HSE06 hybrid DFT run on TlGaSe₂ (I4/mcm) finished: theoretical E_gap = 1.03 eV; vs experimental value: TlGaSe2 (C2/c): band gap 1.93 eV
r2SCAN meta-GGA run on Sr3Mn2Al2As2O5 (I4/mmm) finished: theoretical E_gap = 0.70 eV
DD-RSH-CAM with spin-orbit coupling run on spinel Lu₂MgSe₄ finished: theoretical E_gap = 2.58 eV
r2SCAN meta-GGA run on Li₂Ag₂O₃ (P-1) finished: theoretical E_gap = 0.00 eV
HSE06 hybrid DFT run on BaAgTeCl (P4/nmm) finished: theoretical E_gap = 2.18 eV
r2SCAN meta-GGA run on Ho₂Pd₃Sb₂ (P-4m2) (remark: 4f levels left out) finished: theoretical E_gap = 0.00 eV
HSE06 hybrid DFT run on SrPbAu₄S₄ (C2) finished: theoretical E_gap = 2.38 eV
HSE06 hybrid DFT run on Fr₂MgSnTe₄ (Fddd) finished: theoretical E_gap = 1.99 eV
HSEsol run on CdGaSiN₃ (Cc) finished: theoretical E_gap = 3.06 eV
HSE06 hybrid DFT run on Cs₂NaAcI₆ (R-3) finished: theoretical E_gap = 4.76 eV
r2SCAN meta-GGA run on PdF₂ (Pbcn) finished: theoretical E_gap = 1.63 eV
r2SCAN meta-GGA run on HfAs (Fm-3m) finished: theoretical E_gap = 0.00 eV
r2SCAN+rVV10 run on La₃PI₂ (P3m1) finished: theoretical E_gap = 0.00 eV
r2SCAN meta-GGA run on SrAuSi₃ (I4mm) finished: theoretical E_gap = 0.00 eV; vs experimental value: band gap 0 eV (BaNiSn3 type, a metal, no gap)
r2SCAN meta-GGA run on Ca₃MgSi₂O₈ (C2/c) finished: theoretical E_gap = 5.77 eV
HSE06 hybrid DFT run on TmBiO₃ (R3c) (remark: 4f levels left out) finished: theoretical E_gap = 4.30 eV
r2SCAN+rVV10 run on FeI3 (C2/m) finished: theoretical E_gap = 1.04 eV
r2SCAN+rVV10 run on CsAuBr3 (I4/mcm) finished: theoretical E_gap = 0.00 eV; vs experimental value: CsAuBr3 (distorted perovskite, I4/mmm): optical gap 1.6 eV (optical reflectivity)
r2SCAN meta-GGA run on ZrRu2Zn (Fm-3m) finished: theoretical E_gap = 0.00 eV
evGW0 run on MgC₂ (P4₂/mnm) finished: theoretical E_gap = 4.80 eV
HSE06+D3 run on CsOsTeO6 (P4122) finished: theoretical E_gap = 1.95 eV
HSE06 hybrid DFT run on Sr₃Mn₂ZnP₄ (P3m1) finished: theoretical E_gap = 0.00 eV
r2SCAN meta-GGA run on Li₅CuS₃ (P4/nmm) finished: theoretical E_gap = 2.20 eV
HSE06 hybrid DFT run on CuBS₂ (P-4m2) finished: theoretical E_gap = 1.68 eV; vs experimental value: CuBS2 (I-42d): band gap 3.61 eV (powder, UV-Vis diffuse reflectance)
HSE06 hybrid DFT run on heterogenite (CoO₂H) (R-3m) finished: theoretical E_gap = 4.06 eV
r2SCAN meta-GGA run on AuTaS₃ (Cmcm) finished: theoretical E_gap = 0.00 eV
DD-r2SCANH with spin-orbit coupling run on K2SnAs2S6 (P-3) finished: theoretical E_gap = 2.39 eV; vs experimental value: band gap 1.89 eV (powder, diffuse reflectance)
evGW0 run on Bi₄CdTe₇ (P-3m1) finished: theoretical E_gap = 0.80 eV
r2SCAN meta-GGA run on BaBe(PO₄)F (Cc) finished: theoretical E_gap = 7.08 eV
r2SCAN+rVV10 run on CsNbBr₆ (C2/c) finished: theoretical E_gap = 1.75 eV
HSE06 hybrid DFT run on SrHfF₆ (P-31c) finished: theoretical E_gap = 9.14 eV
r2SCAN meta-GGA run on LiMgPdSb (F-43m) finished: theoretical E_gap = 0.00 eV